Ba2Hg2InSn (space group P-6m2, #187) was studied in PBEsol, where its mean atomic volume equals 31.8 Å³/atom. Within r²SCAN+rVV10, K6HgTe4 (space group P63mc) is found to have a mean atomic volume of 39.1 Å³/atom. Br5CsGe2 (space group Cm, #8) was studied in HSE06+D3, where its mean atomic volume equals 32.8 Å³/atom. Ca2MgPd2 (space group Immm, #71) was studied in r2SCAN, where its mean atomic volume equals 22.6 Å³/atom. Within r2SCAN, O2Si (space group R-3, #148) is found to have a mean atomic volume of 17.9 Å³/atom. In the lab, O2Si (P3221) shows a volume of 12.55 Å³/atom (diffraction). Within r²SCAN+rVV10, Ba3CaP2Br2 (space group Cm) is found to have a mean atomic volume of 34.3 Å³/atom. Bi4Cs3Pb2Rh6 (space group I4/mmm, #139) was studied in r2SCAN, where its mean atomic volume equals 29.5 Å³/atom. In3Se4 (space group R-3m, #166) was studied in r²SCAN+rVV10, where its mean atomic volume equals 25.2 Å³/atom.